Calculated properties

[BLYP] hexagonal Cs3As (space group P6_3cm, hexagonal): lattice constant a = 11.515 Å, lattice constant c = 11.746 Å [measured: a = 10.783, c = 11.147 Å (single crystal, 293 K, single-crystal X-ray diffraction)]
[BLYP] tetragonal SrMg3SiN4 (space group I4_1/a, tetragonal): lattice constant a = 11.710 Å, lattice constant c = 13.682 Å [measured: a = 11.495, c = 13.512 Å (293 K, diffraction)]
[PBE0] L10 PtHg: volume = 17.6 Å³ per atom [measured: volume 16.88 Å³/atom (diffraction)]
[BLYP] Ba2GdInTe5 (space group Cmc21): spin moment of Gd = 6.88 μB
[BLYP] orthorhombic CuGeO3 (space group Pmma, orthorhombic) (remark: it relaxed far from the starting structure): volume = 19.0 Å³ per atom [measured: volume 11.98 Å³/atom (diffraction)]
[AM05] Au2HfAl (space group Fm-3m): energy of formation = -0.53 eV per atom
[r2SCANh] rock salt YS (space group Fm-3m, cubic): isotropic shear modulus = 47.0 GPa, isotropic Young's modulus = 122 GPa, isotropic Poisson's ratio = 0.300, elastic constant C11 = 244 GPa, elastic constant C12 = 31.1 GPa, elastic constant C13 = 31.1 GPa [measured: shear modulus 48.88 GPa (NaCl type, polycrystal), Young's modulus 125.5 GPa (single crystal, isotropic average of ultrasonic single-crystal elastic constants), Poisson's ratio 0.284 (single crystal, isotropic average of ultrasonic single-crystal elastic constants), C11 250 GPa, C12 20 GPa]
[r2SCAN+rVV10] rhombohedral ScCl3 (space group R-3, rhombohedral): computed least direct gap = 4.26 eV
[HSE] hexagonal NbB2: lattice constant a = 3.097 Å, lattice constant c = 3.289 Å [measured: a = 3.086, c = 3.318 Å (AlB2 type)]
[BLYP] tiemannite (HgSe): energy of formation = -0.05 eV per atom [measured: formation enthalpy -59.5 kJ/mol, or -0.308 eV/atom (298 K)]
[revTPSS] rhombohedral Ni3TeO6 (space group R3, rhombohedral): spin moment of Ni = 1.56 μB [measured: ordered moment 1.93 μB (for Ni, taken as equal on the three Ni sites, at 1.5 K, by neutron diffraction, on a powder)]
[GGA-PBE] cubic TaN: lattice constant a = 4.417 Å [measured: a = 4.344 Å (NaCl type)]
[BEEF-vdW] cubic MgS (space group F-43m, cubic): computed least direct gap = 3.56 eV
[DD-r2SCANH with spin-orbit coupling] orthorhombic KIn(TeO3)2 (space group Pnma, orthorhombic), single point on the r2SCAN geometry: computed least direct gap = 5.24 eV
[r2SCAN+rVV10] α-SrTa2O6: cohesive energy = 7.31 eV per atom
[MS2] orthorhombic Ba4Ru3O10 (space group Cmce, orthorhombic): elastic constant C33 = 160 GPa, elastic constant C44 = 50.4 GPa, elastic constant C66 = 42.7 GPa
[revTPSS] corundum-type Mg4Ta2O9 (space group P-3c1, trigonal): lattice constant a = 5.178 Å, lattice constant c = 14.047 Å [measured: a = 5.163, c = 14.035 Å (single crystal, single-crystal X-ray diffraction)]
[optB86b-vdW] m-HfO2: volume = 11.5 Å³ per atom [measured: volume 11.53 Å³/atom (diffraction)]
[PBE+D3] Nd3Te4 (space group I-43d): lattice constant a = 9.409 Å [measured: a = 9.43 Å (diffraction)]
[PBE+D3] cubic Nb3Sn: longitudinal speed of sound = 5.02 km/s, transverse speed of sound = 2.07 km/s, Debye temperature = 265 K [measured: Debye temperature 228 K (calorimetric, low-temperature limit)]
[PBE0] B1 AgF: highest phonon at Γ with LO-TO splitting = 293 cm⁻¹, LO phonon at Γ = 293 cm⁻¹ [measured: zone-centre LO phonon 9.6 THz (NaCl structure)]
[LAK] carlinite (Tl2S) (remark: it relaxed far from the starting structure): lattice constant a = 12.800 Å, lattice constant c = 20.026 Å [measured: a = 12.12, c = 18.175 Å (X-ray diffraction)]
[r2SCANh] cubic CsPbCl3 (space group Pm-3m): bulk modulus = 25 GPa [measured: bulk modulus 20.5 GPa (cubic perovskite, 323 K, adiabatic, from single-crystal constants, pulse ultrasonic elastic constants)]
[OFR2] monoclinic Cu6Sn5 (space group C2/c, monoclinic): volume = 17.4 Å³ per atom [measured: volume 17.78 Å³/atom (diffraction)]
[LAK] tetragonal HfAu (space group P4/nmm, tetragonal): energy of formation = -0.52 eV per atom
[GLLB-SC] orthorhombic Ag2CrO4, single point on the r2SCAN geometry: computed least direct gap = 2.21 eV
[r2SCAN0] alpha-quartz GeO2 (space group P3121): computed least direct gap = 6.95 eV [measured: band gap 6.6 eV (hexagonal, quartz type)]
[optB88-vdW] trigonal TlAgSe2 (space group P-31m, trigonal): volume = 29.0 Å³ per atom [measured: volume 28.01 Å³/atom (diffraction)]
[PBE0] B1 SrO: bulk modulus = 93 GPa [measured: bulk modulus 88 GPa (rocksalt, adiabatic)]
[revPBE+D3] monoclinic Sn2P2Se6 (space group P2_1/c, monoclinic): volume = 23.9 Å³ per atom [measured: volume 25.23 Å³/atom (diffraction)]
[r2SCAN+D4] BaTiSi3O9 (space group P-6c2): bulk modulus = 122 GPa [measured: bulk modulus 117.9 GPa (benitoite, low-pressure hexagonal, single crystal, single-crystal X-ray diffraction compression)]
[revPBE+D3] LiH (space group Fm-3m): highest phonon at Γ with LO-TO splitting = 1209 cm⁻¹, LO phonon at Γ = 1209 cm⁻¹ [measured: zone-centre LO phonon 1129 cm⁻¹ (6Li isotope, infrared reflectivity)]